Simulation summary

trigonal MgZn2P2 in No. 164 by PET-OMat-S (machine-learned potential) → cell volume per atom 18 Å3/atom
tetragonal W2CuAl5 in No. 123 by LDA → cell volume per atom 14 Å3/atom
rutile SnO2 in No. 136, uniaxial strain ∥ [001]: -1% by r2SCAN → cell volume per atom 12 Å3/atom; vs lab value: unstrained SnO2 (P42/mnm): volume 11.92 Å³/atom (diffraction)
Pt2PdGa in P4/mmm by WC → cell volume per atom 15 Å3/atom
tetragonal Pt3ZnGa2 in No. 123 by r2SCAN → cell volume per atom 15 Å3/atom
hexagonal AuRhO2 in No. 194 by LDA → cell volume per atom 12 Å3/atom
rhombohedral Cd4SnTe5 in No. 160 by AM05 → cell volume per atom 37 Å3/atom
B2 PdIn by PBEsol → cell volume per atom 17 Å3/atom
monoclinic HfZr2N in No. 5 by PBEsol → cell volume per atom 17 Å3/atom
cubic ReO3 in Pm-3m, at 12 GPa by SOGGA → cell volume per atom 13 Å3/atom; vs lab value: ReO3 (Pm-3m) at ambient pressure: volume 13.02 Å³/atom (diffraction)
orthorhombic VPd in No. 51, uniaxial strain ∥ [100]: +1.5% by optPBE-vdW → cell volume per atom 14 Å3/atom
rhombohedral CuAlGe2O6 in No. 146, external pressure of 8 GPa by PBEsol → cell volume per atom 9 Å3/atom